Simulation summary

Task: estimate the DFT-r2SCAN result for YScMnNiIr (space group C2, #5).
Answer: largest atomic moment 3.77 μB, magnetisation 0.00 T, size of the spin polarisation at Fermi level 0.00 % and lead of parallel spins over the best other order -33 meV per magnetic atom

Q: What does DFT-r2SCAN give for BaTi₃Ga₅ (space group Pmm2, #25)?
A: The largest atomic moment is 1.05 μB, the magnetisation is 0.00 T, the size of the spin polarisation at Fermi level is 0.00 % and the lead of parallel spins over the best other order is -31 meV per magnetic atom.

Q: What does r²SCAN+rVV10 give for PbZr₃O₂ (space group Pc, #7) (remark: the magnetic order is undecided)?
A: The largest atomic moment is 0.13 μB, the magnetisation is 0.02 T, the size of the spin polarisation at Fermi level is 12 % and the lead of parallel spins over the best other order is 3 meV per magnetic atom.

Task: estimate the DFT-r2SCAN result for TiCrSi₂ (space group P4/mmm, #123) (remark: the magnetic order is undecided).
Answer: largest atomic moment 2.04 μB, magnetisation 0.46 T, size of the spin polarisation at Fermi level 28 % and lead of parallel spins over the best other order 0.0 meV per magnetic atom

Task: estimate the r²SCAN+U result for NaGaCr2O4 (space group P21/m).
Answer: largest atomic moment 2.45 μB, magnetisation 0.00 T and lead of parallel spins over the best other order -17 meV per magnetic atom

Task: estimate the r²SCAN+U result for copper(II) oxide (space group P4₂/m, #84).
Answer: largest atomic moment 0.66 μB, magnetisation 0.00 T and lead of parallel spins over the best other order -34 meV per magnetic atom
When CuO (C2/c) is measured, the ordered moment is 0.64 μB (for Cu).

Q: What does DFT-r2SCAN give for Sc₂Ge (space group P4/nmm, #129) (remark: the magnetic order is undecided)?
A: The largest atomic moment is 0.06 μB, the magnetisation is 0.02 T, the size of the spin polarisation at Fermi level is 12 % and the lead of parallel spins over the best other order is 1 meV per magnetic atom.

Q: What does DFT-r2SCAN give for K₂NiP (space group Cmcm, #63) (remark: the magnetic order is undecided)?
A: The largest atomic moment is 0.75 μB and the size of the spin polarisation at Fermi level is 100 %.

Task: estimate the r²SCAN+U result for NiFeHTeO₆ (space group P2₁, #4).
Answer: largest atomic moment 3.98 μB and lead of parallel spins over the best other order -48.7 meV per magnetic atom

Task: estimate the r²SCAN+rVV10 result for Co₂Al₂S₅ (space group Pm, #6).
Answer: largest atomic moment 2.21 μB, magnetisation 0.00 T and lead of parallel spins over the best other order -176 meV per magnetic atom

Task: estimate the DFT-r2SCAN result for CeTiGe₂ (space group Pbcm, #57).
Answer: largest atomic moment 1.08 μB, magnetisation 0.00 T, size of the spin polarisation at Fermi level 0.00 % and lead of parallel spins over the best other order -9 meV per magnetic atom

Task: estimate the DFT-r2SCAN result for Fe₇Ge (space group I4/mmm, #139).
Answer: largest atomic moment 2.91 μB, magnetisation 2.23 T, size of the spin polarisation at Fermi level 32 % and lead of parallel spins over the best other order 85 meV per magnetic atom

Q: What does DFT-r2SCAN give for manganese arsenide (space group P6₃/mmc, #194)?
A: The largest atomic moment is 3.96 μB, the magnetisation is 1.29 T, the size of the spin polarisation at Fermi level is 49 % and the lead of parallel spins over the best other order is 43 meV per magnetic atom.
In the lab, MnAs (NiAs type, P63/mmc) shows an ordered moment of 2.7 μB (powder, for Mn, 293 K, magnetic form factor extrapolated to zero scattering vector, neutron diffraction). In the lab, MnAs (hexagonal, P63/mmc) shows a saturation magnetisation of 0.842 T.

Task: estimate the PBE0 result for silver difluoride (space group P4₁2₁2, #92).
Answer: largest atomic moment 0.61 μB, magnetisation 0.00 T and lead of parallel spins over the best other order -19 meV per magnetic atom
In the lab, AgF2 (orthorhombic, Pbca) shows an ordered moment of 0.66 μB (for Ag, 4.2 K).

Q: What does r²SCAN+U+rVV10 give for Bi2FePdO6 (space group P-1)?
A: The largest atomic moment is 3.40 μB and the magnetisation is 0.00 T.

Q: What does r²SCAN+U give for Sr3Co2O6 (space group Ccce)?
A: The largest atomic moment is 2.75 μB, the magnetisation is 0.00 T and the lead of parallel spins over the best other order is -178 meV per magnetic atom.
Measurements on Sr3Co2O6 (R-3c) find a saturation moment per atom of 0.4091 μB (powder, in a saturating field, SQUID magnetometry).